Compound  Space group  System  experiment  Method  Remark  Result
LiTh2Te3  R3m  -  -  r2SCAN+rVV10  -  atomic volume 32 Å^3/atom
ScMg3  P-3m1  -  -  r2SCAN meta-GGA  the magnetic order is undecided  magnetization M 0.1 Bohr magnetons per atom
SrIr2Al2(101) surface  P4/nmm, #129  -  -  r2SCAN meta-GGA  -  work function φ 3.1 eV
TcO3F (pertechnetyl fluoride)  Cmc21, #36  -  -  r2SCAN+rVV10  -  ΔEf -1.6 eV per atom
InGa3Se4  P3m1  -  -  r2SCAN+rVV10  -  magnetization M 0.0 Bohr magnetons per atom
K2PdP2  Cmcm, #63  H_i defect  -  r2SCAN+rVV10, against HSE06's band edges  -  donor CTL below the CB minimum 0.97 eV; Hi acceptor level above the VBM 0.88 eV; energy separation between the deepest defect level and the nearest band edge 0.88 eV
pure-silica chabazite (SiO2)  R-3m, #166  -  -  DD-r2SCANH  -  offset of the lowest direct gap above the band gap computed with DD-r²SCANH 0.02 eV
Be4Al5B11O28  P1, #1  -  -  r2SCAN meta-GGA  -  ΔEf -2.8 eV per atom
USi3 (uranium trisilicide)  Pm-3m, #221  (110) surface  -  r2SCAN meta-GGA  -  work function φ 4.1 eV
GaAs, doped with 10^18.85 cm⁻³ Be, grown at 800 °C with anion share 0.5  -  -  -  VASP (PBEsol with hybrid band edges)  -  log10 p (cm^-3) 18.85; log10 of the number of compensating elementary charges per cm³ 15.04; dopant supersaturation -0.496 eV
Si: the Si(001) surface with 1 B, 1 Cl and 2 H added, structure be9c77  -  -  -  Ours   (PBEsol)  -  energy difference ΔE with respect to the starting configuration -0.23 eV
CdI2-type germanium diiodide  P-3m1, #164  -  GeI2 (P-6m2): volume = 32.94 Å³/atom (diffraction)  HSE06+D3  -  atomic volume 34 Å^3/atom
Ca2CdAs2  Cmc21, #36  -  -  r2SCAN meta-GGA  -  magnetization M 0.0 Bohr magnetons per atom
Li5AlO4 (pentalithium aluminate)  Ccc2, #37  -  -  r2SCAN meta-GGA  -  ΔEf -2.4 eV per atom
Li3Pd2H2  I4/mmm, #139  -  -  r2SCAN meta-GGA  -  magnetization M 0.0 Bohr magnetons per atom
TlScF6  R-3  -  -  r2SCAN+rVV10  -  ΔEf -3.1 eV per atom